Compound; Space group; System; Functional; Remark; Result; experimental value
ErCsTe2; R-3m; -; PBEsol, with HSE06's band energies; -; "momentum relaxation time of holes 10 fs; hole mobility from full matrix elements, along the best axis 43 cm²/(V s); size of the Seebeck coefficient with 10¹⁸ holes per cm³, by that model 490 μV/K; holes' density-of-states mass on HSE06's bands 1.04 mₑ; weighted hole mobility, the mobility times the density-of-states mass to the power 3/2 34 cm²/(V s); hole mobility in the basal plane, where the crystal is tetragonal, trigonal or hexagonal 43 cm²/(V s)"; -
SnMo2O8; P2/c; (011) surface; r²SCAN; -; surface energy 0.3 J/m2; -
defect chalcopyrite In2HgSe4; -; -; r2SCAN+rVV10; -; calculated band gap 1.0 eV; band gap = 1.58 eV (experimental column of Table 2)
Fe3CaSi4O12; C2; -; PBEsol+DMFT at 600 K with no U on the anions, paramagnetic, at long wavelengths; -; long-wave refractive index by DMFT 1.79; -
Ag2SiO3; P212121; -; r²SCAN; -; "density 6.01 g/cm³; energy above competing phases 13 meV/atom; cohesive energy 4.71 eV/atom"; density = 6070 kg/m³ (orthorhombic)
Cu3CsS3; Pm-3n; -; Boltzmann equation in r2SCAN; -; "share of the lattice thermal conductivity that is tunnelling between modes at 300 K by the Boltzmann equation in r2SCAN 4.70 %; mean width of the phonons, as a share of their frequency, at 300 K by the Boltzmann equation in r2SCAN 3.51 %"; -
LiSb2Te4; R-3m; -; G₀W₀@r2SCAN; -; "lifetime of electrons at 2 eV by G0W0 11.5 fs; inelastic mean free path of electrons at 2 eV by G0W0 4.4 nm; inelastic mean free path of electrons at 5 eV by G0W0 2.76 nm; lifetime of holes at 2 eV by G0W0 3.2 fs; inelastic mean free path of holes at 2 eV by G0W0 1.7 nm"; -
MgBaTe2O7; Ama2; -; HSE06, with r2SCAN's spin-orbit correction; -; calculated band gap in the photodiode 3.93 eV; -
Mo2O3; P4/mbm; -; r2SCAN+rVV10; -; net magnetic moment 0.0 μB/atom; -
Rh3YSi2; Imma; -; r²SCAN; -; "product of λ and the phonons' mean square energy in r2SCAN, with any correction for spin-orbit coupling 85 meV²; logarithmic mean energy of the phonons that couple in r2SCAN, with any correction for spin-orbit coupling 14.7 meV"; -
MgB2O4; C2/c; -; r²SCAN; -; "density 3.33 g/cm³; energy above competing phases 34 meV/atom; cohesive energy 6.36 eV/atom"; -
Sr2PdHg; P21/m; -; r2SCAN+rVV10; -; "density 6.71 g/cm³; energy above competing phases 4 meV/atom; cohesive energy 2.84 eV/atom; states at Fermi level 0.65 per eV per atom"; -
Al3Cu7Ca2; P2/m; -; r²SCAN; -; formation energy -0.3 eV/atom; -
CaSnSiO5; C2/c; -; r²SCAN; -; "density 4.52 g/cm³; energy above competing phases -3 meV/atom; cohesive energy 5.78 eV/atom"; density = 4.3 g/cm³ (malayaite)
Ni4MgO8; R-3m; temperature: 300, mass of: Mg, mass: 137.0; Boltzmann equation in r2SCAN+U, with Mg's mass set to 137; without scattering by spins; "mean lattice thermal conductivity at 300 K by the Boltzmann equation in r2SCAN+U, with one element's mass changed 19.34 W/(m K); lattice thermal conductivity in its best direction at 300 K by the Boltzmann equation in r2SCAN+U, with one element's mass changed 24.93 W/(m K); lattice thermal conductivity in its worst direction at 300 K by the Boltzmann equation in r2SCAN+U, with one element's mass changed 8.16 W/(m K); ratio of the best direction's lattice thermal conductivity to the worst's at 300 K by the Boltzmann equation in r2SCAN+U, with one element's mass changed 3.06; mean lattice thermal conductivity with one isotope of each element at 300 K by the Boltzmann equation in r2SCAN+U, with one element's mass changed 20.63 W/(m K); lattice thermal conductivity along a at 300 K by the Boltzmann equation in r2SCAN+U, with one element's mass changed 24.93 W/(m K)"; -
ZnCdTe2; I-42d; -; r2SCANh; -; net magnetic moment 0.0 μB/atom; -
PdLi2Ge; F-43m; -; r2SCAN+rVV10; -; redness a* less yellowness b* -38; -
AgMg2Sc2; I4/mmm; -; r²SCAN; -; formation energy -0.1 eV/atom; -
ScSbTe3; R3m; -; HSE06, with r2SCAN's spin-orbit correction; -; calculated band gap in the photodiode 0.48 eV; -
MoRbBr6; R-3m; -; r2SCAN+U+rVV10; -; "density 4.33 g/cm³; energy above competing phases 120 meV/atom; states at Fermi level 0.12 per eV per atom"; -
ZnMgTe2; P-4m2; -; a fit to the RPA's screening (on r2SCAN's bands); -; inverse range of the screening 1.13 Å⁻¹; -
ZrMn6Ga2Sn4; P6/mmm; -; r²SCAN; -; "density 7.36 g/cm³; energy above competing phases 50 meV/atom; cohesive energy 3.52 eV/atom; states at Fermi level 0.56 per eV per atom"; -
In8SbAs7; F-43m; -; r²SCAN; -; "free path beyond which half of the heat is carried at 300 K by the Boltzmann equation in r2SCAN 324.5 nm; share of the heat-carrying phonons' scattering that is by four-phonon collisions at 300 K by the Boltzmann equation in r2SCAN 17.1 %"; -
Mg3ZnTe4; P-43m; -; r²SCAN; -; "lattice thermal conductivity in its best direction at 300 K by the Boltzmann equation in r2SCAN 11.65 W/(m K); rise in the lattice thermal conductivity in r2SCAN at 300 K with one isotope of each element 4.2 %"; -
Chevrel-phase Mo6YS8; -; -; r²SCAN; -; "spin polarisation of the current, negative for the minority spin 0.00 %; lowest plasma frequency of any direction 1.04 eV; highest plasma frequency of any direction 2.11 eV; resistivity times mean free path 47.1 10⁻¹⁶ Ω m²; resistivity times mean free path, along the best axis 23.2 10⁻¹⁶ Ω m²; resistivity times mean free path, along the worst axis 97.6 10⁻¹⁶ Ω m²"; -
Be2Mo2Ta; P4/mbm; -; r²SCAN; -; calculated band gap 0.0 eV; -
Cu3NaAs2; C2/m; -; r2SCAN+rVV10; -; formation energy -0.2 eV/atom; -
olivine-type SnMg2S4; -; -; HSE; -; "calculated least direct gap 3.25 eV; calculated band gap with spin-orbit coupling 3.23 eV"; band gap = 2.05 eV (orthorhombic, approximate)
Nb4TlO5F; P4/mmm; -; r²SCAN; -; "density 7.58 g/cm³; energy above competing phases 21 meV/atom; cohesive energy 6.23 eV/atom; states at Fermi level 0.18 per eV per atom"; -
TcSb2; Pnnm; -; r²SCAN; -; calculated band gap 0.0 eV; -
B2AsP; I-42d; -; Boltzmann equation in r2SCAN+rVV10; -; "share of the lattice thermal conductivity that is tunnelling between modes at 300 K by the Boltzmann equation in r2SCAN 0.09 %; ratio of the best direction's lattice thermal conductivity to the worst's at 300 K by the Boltzmann equation in r2SCAN 1.00; lattice thermal conductivity in its worst direction at 300 K by the Boltzmann equation in r2SCAN 268.31 W/(m K); mean width of the phonons, as a share of their frequency, at 300 K by the Boltzmann equation in r2SCAN 0.11 %; mean lattice thermal conductivity at 300 K by the Boltzmann equation in r2SCAN 268.73 W/(m K)"; -
Y4Ge2N; I4/mmm; (110) surface; r²SCAN; -; surface energy 1.1 J/m2; -